Within LDA, Si-doped polar orthorhombic ZrO₂ (Pca2₁) with Si on 3.12% of cation sites (stress-free, one quasi-random Zr31SiO64 cell) (remark: not checked against measurements) is found to have an a-axis lattice constant of 5.220 angstrom, a cell length b of 5.001 angstrom and a cell length c of 5.019 angstrom. ZrCuSn in Pnma (axes b < a < c) was studied in r²SCAN, where its cell parameter a equals 6.697 angstrom, its unit cell dimension b equals 4.329 angstrom and its cell length c equals 7.713 angstrom. In experiments on it, a = 6.628 Å (experimental cell quoted from ICSD 190123, on the paper's own axes). Within GGA-PBEsol, LiNi₂Si in Fm3̄m is found to have a cell parameter a of 5.4769 angstrom. Ce-doped polar orthorhombic Hf₀.₅Zr₀.₅O₂ (Pca2₁) with Ce on 18.8% of cation sites (stress-free, one quasi-random Hf13Zr13Ce6O64 cell) was studied in r2SCAN+rVV10, where its a-axis lattice constant equals 5.302 angstrom, its cell length b equals 5.128 angstrom and its cell length c equals 5.149 angstrom.